Within DFT-PBEsol, tetragonal Hf2SnGeO8 (I-4m2, #119) (remark: doubtful) is found to have a m_h* (harmonic average over directions) of 1.600 mₑ.
Within PET-OMat-S (machine-learned potential), tetragonal Ba2Zn7Tl (P-4m2, #115) is found to have a formation energy per atom of -0.2 eV per atom.
Within DFT-HSE06, hexagonal BaPt (P63/mmc, #194) is found to have an elastic stiffness coefficient c44 of 16.63 GPa, a Hill-averaged Poisson ratio of 0.335, a longitudinal wave velocity of the polycrystalline aggregate of 2.922 km s⁻¹, an isotropic aggregate V_S of 1.456 km s⁻¹ and a Debye characteristic temperature from elastic data of 155.7 K.
monoclinic La4ZnCd2HgSi4 (C2, #5) (at a pressure of 3 GPa) was studied in DFT-PBEsol, where its computed band-gap energy equals 0.0 eV.
Within DFT-HSE06, hexagonal TiIrGe (P-6m2, #187) is found to have an atomic volume of 15 A^3/atom.
tetragonal Sc5MnPd4 (P4/mmm, #123) (FM) was studied in DFT-r2SCAN (remark: doubtful), where its formation energy per atom equals -0.7 eV per atom.
cubic BaSrCrSnO6 (F-43m, #216) was studied in DFT-PBEsol, where its formation energy per atom equals -2.4 eV per atom.
monoclinic C12Cl8N4Se2 (C2/m, #12) was studied in r²SCANh (remark: doubtful: a missing or small moment may come from starting with too little spin, or none), where its computed band-gap energy equals 0.6 eV.
Within DFT-PBEsol, tetragonal HfPdAg (I4mm, #107) is found to have a DOS near E_F (about ±0.2 eV) of 0.375 states/eV per atom and a Fermi velocity averaged over the Fermi surface of 5.255 10⁵ m/s.
Within DFT-r2SCAN, tetragonal ScCr4C4 (I4/m, #87) is found to have a computed band-gap energy of 0.0 eV.
Within MACE-MPA-0 (machine-learned potential), MgY2SnO6 (P-6m2) (remark: without LO-TO splitting) is found to have a highest optical phonon frequency at Γ of 665 cm-1.
rhombohedral Ni2AuSn4 (R-3m, #166) (at a pressure of 8 GPa) was studied in DFT-r2SCAN, where its unit cell dimension a equals 4.145 Å, its unit cell dimension c equals 26.07 Å, its D_calc equals 10.14 g/cm^3, its avg. NN distance r_NN equals 2.583 Å, its shortest Ni–X distance (X in the first shell) equals 2.545 Å and its longest Ni bond length in the first coordination shell equals 2.651 Å. In experiments on Ni2AuSn4 (R-3m) at ambient pressure, a = 4.226 Å (diffraction).
MoNi2 (P6/mmm) was studied in DFT-PBEsol, where its DOS near E_F (about ±0.2 eV) equals 0.886 states/eV per atom and its Fermi velocity averaged over the Fermi surface equals 3.938 10⁵ m/s.
tetragonal Zr2CrAg (P4/mmm, #123) was studied in vdW-DF-cx, where its DOS near E_F (about ±0.2 eV) equals 1.052 states/eV per atom and its Fermi velocity averaged over the Fermi surface equals 2.958 10⁵ m/s.
Sr2Se3 (P-1) was studied in DFT-r2SCAN (remark: without LO-TO splitting), where its highest optical phonon frequency at Γ equals 167 cm-1.
CoPtIr2Ge2Si6 (Pm) (-3% biaxial strain in the (001) plane) was studied in DFT-HSE06, where its DOS near E_F (about ±0.4 eV) equals 0.225 states/eV per atom, its E_strained − E_unstrained equals 9.909 meV per atom and its mean biaxial stress (tension positive) equals -2.892 GPa.
Within DFT-PBEsol, monoclinic Ca2MnSbO6 (C2/m, #12) ([001]–[010] shear strain: +3.6%) (remark: not the ground state) is found to have a largest local magnetic moment (spin contribution) of 3.245 μ_B, an E_strained − E_unstrained of 3.864 meV per atom and a stress in shear of 2.927 GPa.
Within PET-OMat-S (machine-learned potential), V2Fe (P-3m1) is found to have an atomic volume of 12 A^3/atom.
trigonal BaAlGeH (P3m1, #156) (uniaxially strained by +1.5% along [0001], zero transverse strain) was studied in TASK, where its m_h* (harmonic average over directions) equals 0.888 mₑ.
Within BEEF-vdW, Ru2Al3 (I4/mmm) is found to have an atomic volume of 14 A^3/atom.
hexagonal IrNi5 (P-62m, #189) (at a pressure of 4 GPa) was studied in DFT-PBEsol, where its unit cell dimension a equals 4.311 Å, its unit cell dimension c equals 4.083 Å, its D_calc equals 12.27 g/cm^3, its avg. NN distance r_NN equals 2.483 Å, its shortest Ni–X distance (X in the first shell) equals 2.476 Å and its longest Ni bond length in the first coordination shell equals 2.514 Å.
monoclinic silver chromium thiophosphate (P2/c, #13) (under uniaxial strain of -1.2% in the [001] direction) was studied in HSE12s (remark: not the ground state), where its computed band-gap energy equals 2.2 eV. In experiments on unstrained AgCrP2S6 (P2/c), the optical gap is 1.32 eV (300 K, absorption onset from transmission and reflection).
211 MAX phase Ti2AlC (under uniaxial strain of -1% in the [1-100] direction) was studied in SevenNet-0 (machine-learned potential), where its atomic volume equals 14 A^3/atom.
tetragonal Y3ZrRh4 (P4/mmm, #123) was studied in PET-OMAD-S (machine-learned potential), where its formation energy per atom equals -0.8 eV per atom.